Simulation summary

Formula	Space group	Case	Method	Cell volume per atom [A^3/atom]	lab value
rhombohedral Al5 P4 Sb1	No. 160	-	PBEsol	22.0	-
Sc2ZrTaN4	P2/m	-	PBEsol	11.1	-
trigonal Hf1 La1 O6 Sb1	No. 149	+0.5% biaxial strain in the (11-20) plane	PBEsol	14.3	-
trigonal Ga2 Ge1 O6 Si1	No. 157	at 6 GPa	PBEsol	11.6	-
monoclinic Cu2 Hf2 In2 S1 Se5	No. 6	-1.5% uniaxial strain along [100]	r2SCAN	23.9	-
Al7P6Sb	Cm	-	r2SCAN	21.6	-
monoclinic S2 Sm1	No. 14	-	PBEsol	20.3	-
rhombohedral B2 Ge1 Mg1 O6	No. 148	-	TM	8.7	-
tetragonal Fe1 Hf1 Mn1 Sn2	No. 119	-	PBEsol	18.2	-
trigonal C1 Cl2 Er2	No. 164	-	rVV10	21.5	-
AlB2As3	P63mc	-	r2SCAN	16.6	-
orthorhombic Cu2 Mg1 S4 Si1	No. 31	+0.5% biaxial strain in the (001) plane	HSE06	19.0	unstrained Cu2 Mg1 S4 Si1 (Pmn21): volume 18.83 Å³/atom (293 K, diffraction)
tetragonal Ru8 Si1	No. 139	-1.2% uniaxial strain along [110]	HSE06	13.2	-
C6H9NO4S	P21/c	-	r2SCAN+D3(BJ)-ATM	9.5	volume 9.61 Å³/atom (163 K, diffraction)
orthorhombic Ca2 O4 Sn1	No. 55	+3% biaxial strain in the (010) plane	PBEsol+D3(BJ)	13.2	unstrained Ca2 O4 Sn1 (Pbam): volume 13.02 Å³/atom (diffraction)
trigonal C4 Ti5 Zr1	No. 156	-	PBEsol	12.6	-